orthorhombic scandium aluminum oxide (Sc3AlO6) [Cmc21] | HSE06 | calculated E_g^dir 6.03 eV | ρ 3.95 g/cm^3 | energy above the convex hull of competing phases 80 meV/atom
AgZnInSe3 [C2221] | HSE06 | calculated E_g^dir 1.22 eV | ρ 5.50 g/cm^3 | energy above the convex hull of competing phases 16 meV/atom
rhombohedral yttrium bismuth oxide (YBiO3) [R3c] | HSE06 | calculated E_g^dir 4.52 eV [experiment: YBiO3 (defective fluorite-type cubic, Fm-3m): smallest direct gap 3.6 eV (film, spectroscopic ellipsometry and optical transmission)]
monoclinic sodium uranium oxide (Na5UO5) [C2/m] | r²SCAN | calculated E_g^dir 1.07 eV
chalcopyrite magnesium germanium arsenide | r²SCAN | calculated E_g^dir 1.22 eV
TlCl2 [I41/a] | HSEsol | calculated E_g^dir 3.38 eV | calculated band gap in the presence of spin-orbit coupling 3.25 eV | ρ 4.92 g/cm^3 | energy above the convex hull of competing phases -20 meV/atom [experiment: density 4.64 g/cm³ (scheelite type)]
orthorhombic MgTe2O5 [Pbcn] | PBE0 | calculated E_g^dir 4.11 eV | ρ 5.10 g/cm^3 | energy above the convex hull of competing phases 12 meV/atom
orthorhombic FeP4 (iron tetraphosphide) [C2221] | HSE06 | calculated E_g^dir 2.18 eV [experiment: FeP4 (monoclinic, P21/c): band gap 0.32 eV (300 K, thermal gap, twice the resistivity activation energy, resistivity vs temperature)]
orthorhombic Hg2AgBS4 [Pmn21] | HSE06 | calculated E_g^dir 1.70 eV
zincblende aluminum arsenide | HSEsol | calculated E_g^dir 2.90 eV | calculated band gap in the presence of spin-orbit coupling 1.88 eV | ρ 3.75 g/cm^3 | energy above the convex hull of competing phases -606 meV/atom [experiment: smallest direct gap 3.14 eV (zincblende, 300 K, transmission), band gap 2.2 eV (zinc blende, 300 K), density 3.7 g/cm³]
Y2TeS2 [Immm] | HSE06 | calculated E_g^dir 2.84 eV
K2Sb4S7 [C2/c] | HSE06 | calculated E_g^dir 2.31 eV | calculated band gap in the presence of spin-orbit coupling 2.06 eV
tetragonal LiAlSe2 (lithium aluminum selenide) [I-42d] | HSE06 | calculated E_g^dir 3.97 eV | calculated band gap in the presence of spin-orbit coupling 3.87 eV [experiment: LiAlSe2 (Pna21): band gap 3.6 eV (powder, optical band gap)]
orthorhombic thallium strontium chloride (TlSrCl3) [Cmcm] | rev-vdW-DF2 | calculated E_g^dir 4.11 eV
tetragonal magnesium cadmium telluride (MgCdTe2) [P-4m2] | HSE06 | calculated E_g^dir 2.29 eV | calculated band gap in the presence of spin-orbit coupling 2.00 eV | ρ 4.70 g/cm^3 | energy above the convex hull of competing phases 3 meV/atom
Hg3SbI2Cl [Pm] | HSE06 | calculated E_g^dir 1.13 eV
CaHf5O11 [Cmcm] | HSE06 | calculated E_g^dir 5.91 eV | calculated band gap in the presence of spin-orbit coupling 5.73 eV
NiV2O6 [P-1] | HSE06 | calculated E_g^dir 3.18 eV
CuHg2AlTe4 [Pmn21] | HSE06 | calculated E_g^dir 0.95 eV | calculated band gap in the presence of spin-orbit coupling 0.71 eV
orthorhombic Zn2SiO4 (zinc silicate) [Pbca] | r2SCANh | calculated E_g^dir 4.35 eV | ρ 4.62 g/cm^3 | energy above the convex hull of competing phases 47 meV/atom [experiment: Zn2SiO4 (willemite, R-3): band gap 5.4 eV, density 4 g/cm³]
monoclinic GaTaO4 (gallium tantalate) [C2/m] | HSE06 | calculated E_g^dir 6.13 eV | calculated band gap in the presence of spin-orbit coupling 5.82 eV [experiment: GaTaO4 (P2/c): band gap 4.61 eV (powder, diffuse reflectance)]
hexagonal TbHTe [P-6m2] | HSE06 (remark: 4f levels left out) | calculated E_g^dir 2.24 eV
orthorhombic Ca2SnO4 (calcium orthostannate) [Pbam] | r2SCANh | calculated E_g^dir 4.43 eV | ρ 4.82 g/cm^3 | energy above the convex hull of competing phases -24 meV/atom [experiment: band gap 5.05 eV]
tetragonal lithium indium aluminum selenide (LiIn4AlSe8) [P-42m] | HSE06 | calculated E_g^dir 1.93 eV
SrCa4O5 [C2/m] | r2SCAN0 | calculated E_g^dir 6.57 eV | ρ 3.80 g/cm^3 | energy above the convex hull of competing phases 21 meV/atom
monoclinic copper magnesium sulfide (CuMgS3) [C2/c] | r²SCAN | calculated E_g^dir 0.65 eV
rhombohedral InGeCl3 [R3c] | HSE06 | calculated E_g^dir 4.37 eV
Rb2CuTaTe4 [Fddd] | HSE06 | calculated E_g^dir 2.11 eV
double perovskite BiNdSr2O6 | HSE06 (remark: 4f levels left out) | calculated E_g^dir 4.06 eV
tetragonal Zn2SiTe4 [I-4] | HSEsol | calculated E_g^dir 1.79 eV | calculated band gap in the presence of spin-orbit coupling 1.28 eV | ρ 5.55 g/cm^3 | energy above the convex hull of competing phases 18 meV/atom
orthorhombic copper iron oxide (CuFeO3) [Pnma] | r2SCAN+U | calculated E_g^dir 0.57 eV
Ca2Nb2O7 [P-31m] | HSE06 | calculated E_g^dir 6.16 eV